Calculated properties

## trigonal Ge₃C [P3m1]
LDA results
volume: 17 Å³ per atom

## hexagonal Sr₂Ag₂AsBi [P6̄m2]
PET-MAD-S 1.6 (machine-learned potential) results
volume: 28 Å³ per atom

## tetragonal Sr₂NbSnO₆ [P4/mmm]
MACE-MPA-0 (machine-learned potential) results
volume: 14 Å³ per atom

## rhombohedral PbBi₆Se₁₀ [R3̄m]
LDA results
volume: 28 Å³ per atom

## AgPd [P3m1], -1.2% biaxial strain in the (11-20) plane
AM05 results
volume: 15 Å³ per atom

## TiWMoC2 [R3m]
GGA-PBEsol results
volume: 11 Å³ per atom

## tetragonal potassium bifluoride, +0.75% [110] uniaxial strain
LDA results
volume: 12 Å³ per atom
expt.: unstrained KHF2 (I4/mcm): volume 13.68 Å³/atom (diffraction)

## Cs2CuInI6 [Fm-3m], at 4 GPa
MACE-MPA-0+D3(BJ) (machine-learned potential) results
volume: 34 Å³ per atom

## cubic Co₃RhAl₄ [Im3̄m]
r²SCAN results
volume: 12 Å³ per atom

## wurtzite InSb [P63mc], -1.5% biaxial strain in the (0001) plane
GGA-PBE results
volume: 35 Å³ per atom
expt.: unstrained InSb (F-43m): volume 33.85 Å³/atom (diffraction)

## γ-gallium selenide [R3m], +1% isotropic strain within the (0001) plane
PBE+D3 results
volume: 26 Å³ per atom
expt.: unstrained GaSe (P63/mmc): volume 24.24 Å³/atom (diffraction)

## rhombohedral AgNiSbCl [R3m]
GGA-PBEsol results
volume: 19 Å³ per atom

## tetragonal YScN₂ [P4/mmm]
GGA-PBE results
volume: 13 Å³ per atom

## trigonal Ga₂InP₃ [P3m1]
GGA-PBEsol results
volume: 22 Å³ per atom

## L12 Ni₃Ge
GGA-PBEsol results
volume: 11 Å³ per atom

## hexagonal HfMn₆Ge₆ [P6/mmm]
PET-OMat-S (machine-learned potential) results
volume: 14 Å³ per atom